Computed values

formula	space group	case	expt.	method	remark	result
CaTi2SnO6	Pmn21	-	-	the study of doping limits (r2SCAN, against HSE06's band edges)	-	n-type doping limit below the CBM 1.03 eV
Zn11Hf3	No. 65	-	-	r²SCAN	-	volume 15.7 Å3/atom
cubic perovskite TiLaO3	-	-	volume 12.05 Å³/atom (diffraction)	r2SCAN+rVV10	-	volume 12.1 Å3/atom
Ti3CO3	No. 11	neutral O vacancy	-	r²SCAN	-	vacancy-induced change in total magnetic moment 0.00 μB
Al2La(11-22) surface	No. 191	-	-	r²SCAN	-	surface energy γ 1.12 J/m²
V7Sr16SiO32	No. 2	-	-	r2SCAN+U	-	compression modulus 135 GPa
SnCdAg2Se3S(101) surface	No. 1	-	-	r²SCAN	perhaps lowered by a distortion	surface energy γ 0.36 J/m²
wadsleyite (Mg2SiO4)	Imma	-	formation enthalpy -2147 kJ/mol (powder, 298 K, drop-solution calorimetry)	r2SCAN+rVV10	-	ΔE_f -3.10 eV/atom
PdZr2Ge	No. 11	-	-	r2SCAN+rVV10	-	theoretical density 7.87 g cm⁻³; E_compound − E_competing phases 120 meV/atom; cohesive energy per atom 5.88 eV/atom; DOS at the Fermi level 0.83 per eV per atom
Co2DyGe2(001) surface	No. 139	-	-	r²SCAN	-	E_ads(H) from r2SCAN -0.304 eV; r²SCAN adsorption energy of CO -1.56 eV; difference in adsorption energy (H minus CO) at the r2SCAN level 1.26 eV
Pt3P2S8	P-3m1	(0001) surface	-	r2SCAN+rVV10	-	IP 6.28 eV
Ta16Al7ScO48	No. 69	-	-	r²SCAN	-	net magnetic moment μ 0.00 Bohr magnetons per atom
GaIn3O6	No. 148	-	-	Slack's formula on r2SCAN's elastic constants	-	phonon thermal conductivity at T = 300 K (Slack model) 4.3 W/m·K
Ti3N2(11-23) surface	No. 167	-	-	BEEF-vdW, on RPBE's structures	-	O adsorption energy (BEEF-vdW) -2.84 eV
Pd4CaCs7I24	No. 8	-	-	HSEsol	-	ΔE_f -0.93 eV/atom
Ni12Y2Si7(21-31) surface	No. 174	treated as non-magnetic	-	r²SCAN	-	surface energy γ 1.92 J/m²